Simulation summary

* TiLaNO2 (space group I212121), +2% equibiaxial strain in (001): r2SCAN meta-GGA average volume per atom 12.6 Å³/atom
* Ag3Ta5 (space group C2/m): r2SCAN meta-GGA E_f 0.43 eV/atom
* Hf6InBi (space group Pm-3): r2SCAN+rVV10 (remark: doubtful: it includes the strain energy of another functional's geometry) E_f -0.11 eV/atom
* SnPb3S2Se2 (space group Pmm2), ε = +1.5% along [100], all other strain components zero: SOGGA strain energy per atom 1.648 meV/atom, axial stress under uniaxial loading (tensile positive) 1.387 GPa
* LaSeH (space group P-6m2): WC CBM effective mass 0.32 m₀
* AlGa6P6As (space group R3m), pressure: 2 GPa: DFT (PBEsol) calculated Eg 1.10 eV
* AgCuS (copper silver sulfide) (space group Cmcm): SevenNet-0 (machine-learned potential) average volume per atom 19.3 Å³/atom [experiment: volume = 18.00 Å³/atom (diffraction)]
* ZnMg4S5 (space group R3m): HSE03 calculated minimum direct energy gap 3.648 eV